Calculated properties

Calculations on Rb2KInI4 (space group P2/m) with HSE06 yield a calculated lowest direct band-gap energy E_dir of 3.709 eV.
With HSE06, we obtain for Ba2SrCaS4 (space group P2/m) a calculated lowest direct band-gap energy E_dir of 3.143 eV.
Calculations on zinc-blende CdTe (space group F-43m) (+1.6% uniaxial strain along [110]) with TASK yield a calculated lowest direct band-gap energy E_dir of 1.847 eV. In the lab, unstrained CdTe (F-43m) shows a band gap of 1.44 eV.
With QSGW, we obtain for LiSc2TaO6 (space group R3) (+2.25% biaxial strain in the (0001) plane) a calculated lowest direct band-gap energy E_dir of 7.504 eV.
Calculations on Pb4CdSnTe6 (space group P-3m1) with LAK yield a calculated lowest direct band-gap energy E_dir of 0.992 eV.
Calculations on ScInS2 (space group P63/mmc) (-4.5% biaxial strain parallel to (0001), zero out-of-plane strain) with HSE06 (remark: doubtful) yield a calculated lowest direct band-gap energy E_dir of 2.154 eV.
With HSE06, we obtain for stannite Ag2CdGeSe4 a calculated lowest direct band-gap energy E_dir of 0.864 eV.
Calculations on BiNbO4 (space group P2/c) with PBEsol yield a calculated lowest direct band-gap energy E_dir of 2.228 eV. In the lab, BiNbO4 (P-1) shows an optical gap of 3.36 eV (at an unstated temperature, by diffuse reflectance, on a polycrystal).
With GW (G0W0 from r²SCAN), we obtain for Mn2GeS4 (space group I-42m) a calculated lowest direct band-gap energy E_dir of 3.141 eV.
Calculations on BeCdHg2Te4 (space group P-42m) with revTPSS yield a calculated lowest direct band-gap energy E_dir of 0.574 eV.
With HSE12s, we obtain for AuRhO2 (space group P63/mmc) a calculated lowest direct band-gap energy E_dir of 2.911 eV.
Calculations on tetragonal BaO2 (under biaxial strain of -1.5% in the (110) plane) with HSE06 yield a calculated lowest direct band-gap energy E_dir of 3.751 eV, an energy relative to the unstrained structure of 3.979 meV atom⁻¹ and a mean in-plane stress (negative in compression) of -2.436 GPa.
With B3PW91, we obtain for In3P2Sb (space group P3m1) (in the In3P2As lattice) a calculated lowest direct band-gap energy E_dir of 0.532 eV.
Calculations on Cs3RbAu2P2 (space group Pm) with r2SCAN yield a calculated lowest direct band-gap energy E_dir of 1.076 eV.
With vdW-DF-cx, we obtain for monoclinic Lu2O3 a calculated lowest direct band-gap energy E_dir of 4.018 eV. As measured, Lu2O3 (cubic, Ia-3) has a band gap of 5.8 eV.
With vdW-DF-cx, we obtain for BiSb3Se2Te4 (space group R3m) (remark: doubtful: the gap is so narrow that the bands may be crossed or inverted) a calculated lowest direct band-gap energy E_dir of 0.119 eV.
Calculations on Zn4AsPN6 (space group Cm) with mBJ yield a calculated lowest direct band-gap energy E_dir of 3.691 eV.
With QSGW, we obtain for InAl3AsSb3 (space group Cm) (pressurized to 1 GPa) a calculated lowest direct band-gap energy E_dir of 1.454 eV.
With LDA+SOC, we obtain for rock-salt SnTe (space group Fm-3m) (+2% biaxial strain parallel to (111), zero out-of-plane strain) (remark: doubtful: the gap is so narrow that the bands may be crossed or inverted) a calculated lowest direct band-gap energy E_dir of 0.164 eV. Measurements on unstrained SnTe (NaCl type, Fm-3m) find a band gap of 0.18 eV (at L).
With r2SCAN, we obtain for BeZn4Se3Te2 (space group Imm2) a calculated lowest direct band-gap energy E_dir of 1.753 eV.
Calculations on BeHF (space group I212121) (under biaxial strain of -3% in the (100) plane) with MS1 yield a calculated lowest direct band-gap energy E_dir of 7.278 eV.
Calculations on MgPb2S2Se (space group Immm) with SCAN0 yield a calculated lowest direct band-gap energy E_dir of 2.694 eV.
Calculations on Sc3InN4 (space group I4/mmm) with GW (G0W0 from PBE) yield a calculated lowest direct band-gap energy E_dir of 1.739 eV.
With HSE06@PBE, we obtain for K2S (space group Fm-3m) (+1% uniaxial strain along [111]) a calculated lowest direct band-gap energy E_dir of 3.541 eV.